DFT results

Experimentally, unstrained Pd3Sn (Pm-3m) has a = 3.976 Å (diffraction).
Task: estimate the r²SCAN result for L12 Pd3Sn (Pm-3m) (+3% biaxial strain in the (111) plane).
Answer: unit-cell edge length a 4.054 Å, volumetric mass density 10.93 g/cm^3, average nearest-neighbour interatomic distance 2.814 Å, minimum first-shell distance around Sn 2.814 Å, first-shell Sn bond distance (max.) 2.919 Å and lattice strain perpendicular to the (111) planes -2.603 %

Q: What does r2SCAN+D3(BJ) give for AgBr$_4$ (C2/m, monoclinic)?
A: The unit-cell edge length a is 7.235 Å, the b is 14.01 Å, the c-axis length is 6.686 Å, the volumetric mass density is 4.198 g/cm^3, the average nearest-neighbour interatomic distance is 2.558 Å and the ∠(a, c) of the conventional cell is 93.36 °.

Task: estimate the rev-vdW-DF2 result for SbNSe (P2$_1$/c, monoclinic) (+1% equibiaxial strain in (001)).
Answer: unit-cell edge length a 8.788 Å, b 4.759 Å, c-axis length 9.126 Å, volumetric mass density 3.784 g/cm^3, average nearest-neighbour interatomic distance 2.095 Å and minimum first-shell distance around N 1.113 Å

Q: What does r²SCAN give for SnPtS$_2$Te$_2$ (Imm2, orthorhombic)?
A: The unit-cell edge length a is 7.663 Å, the b is 7.843 Å, the c-axis length is 10.65 Å, the volumetric mass density is 6.569 g/cm^3, the average nearest-neighbour interatomic distance is 2.560 Å and the minimum first-shell distance around Sn is 2.597 Å.

Task: estimate the GGA-PBEsol result for Mn$_2$Fe$_3$Pt$_3$ (R3m, rhombohedral) (under 12 GPa pressure) (remark: doubtful: the cells may be in different spin or electronic states, so their differences needn't come from the stated change).
Answer: unit-cell edge length a 2.596 Å, c-axis length 49.66 Å, volumetric mass density 14.83 g/cm^3, average nearest-neighbour interatomic distance 2.477 Å, minimum first-shell distance around Pt 2.596 Å and first-shell Pt bond distance (max.) 2.640 Å

Task: estimate the HSE result for SnSi4O9 (C2).
Answer: unit-cell edge length a 7.081 Å, b 11.11 Å, c-axis length 4.351 Å, volumetric mass density 3.987 g/cm^3, average nearest-neighbour interatomic distance 1.674 Å and ∠(a, c) of the conventional cell 114.1 °

Q: What does HSE give for Zn2Si2P3As (C2)?
A: The unit-cell edge length a is 11.88 Å, the b is 5.448 Å, the c-axis length is 5.470 Å, the volumetric mass density is 3.739 g/cm^3, the average nearest-neighbour interatomic distance is 2.297 Å and the ∠(a, c) of the conventional cell is 117.1 °.

Task: estimate the GGA-PBEsol result for RuNiCuAl (P4mm, tetragonal).
Answer: unit-cell edge length a 2.732 Å, volumetric mass density 8.523 g/cm^3 and average nearest-neighbour interatomic distance 2.488 Å

Experiment gives NpAu2Si2 (I4/mmm) a = 4.248, c = 10.221 Å (diffraction).
Task: estimate the GGA-PBEsol result for NpAu$_2$Si$_2$ (I4/mmm, tetragonal).
Answer: unit-cell edge length a 4.155 Å, c-axis length 10.35 Å, volumetric mass density 12.77 g/cm^3 and average nearest-neighbour interatomic distance 2.555 Å

Task: estimate the GGA-PBEsol result for Co4Ga3Ge (P4/mmm).
Answer: unit-cell edge length a 2.843 Å, c-axis length 11.47 Å, volumetric mass density 9.274 g/cm^3 and average nearest-neighbour interatomic distance 2.455 Å

Task: estimate the GGA-PBEsol result for Ga$_4$S$_4$SeTe (C2/m, monoclinic) (under 6 GPa pressure).
Answer: unit-cell edge length a 9.866 Å, b 4.191 Å, c-axis length 9.874 Å, volumetric mass density 5.752 g/cm^3, average nearest-neighbour interatomic distance 2.507 Å and minimum first-shell distance around Se 2.718 Å

Q: What does rev-vdW-DF2 give for TaVSSe$_3$ (P3m1, trigonal)?
A: The unit-cell edge length a is 3.374 Å, the c-axis length is 12.21 Å, the volumetric mass density is 6.906 g/cm^3 and the average nearest-neighbour interatomic distance is 2.503 Å.

Q: What does GGA-PBEsol give for TiWMoCo (Imm2, orthorhombic) (under uniaxial strain of -0.5% in the [010] direction)?
A: The unit-cell edge length a is 3.142 Å, the b is 4.231 Å, the c-axis length is 8.570 Å, the volumetric mass density is 11.27 g/cm^3, the average nearest-neighbour interatomic distance is 2.635 Å and the minimum first-shell distance around W is 2.635 Å.

Q: What does r²SCAN give for Mg$_2$Sc$_2$Pt$_3$ (R-3m, rhombohedral) (+1.5% equibiaxial strain in (0001))?
A: The unit-cell edge length a is 4.647 Å, the c-axis length is 21.16 Å, the volumetric mass density is 9.110 g/cm^3, the average nearest-neighbour interatomic distance is 2.684 Å, the minimum first-shell distance around Pt is 2.651 Å and the first-shell Pt bond distance (max.) is 3.153 Å.

Q: What does r²SCAN give for La$_2$Au$_6$Al (P-3m1, trigonal)?
A: The unit-cell edge length a is 6.361 Å, the c-axis length is 5.568 Å, the volumetric mass density is 12.65 g/cm^3, the average nearest-neighbour interatomic distance is 2.734 Å, the minimum first-shell distance around Au is 2.610 Å and the first-shell Au bond distance (max.) is 3.409 Å.

Q: What does r²SCAN give for Mg3Cd5S8 (R3m)?
A: The unit-cell edge length a is 4.100 Å, the c-axis length is 80.31 Å, the volumetric mass density is 3.799 g/cm^3 and the average nearest-neighbour interatomic distance is 2.489 Å.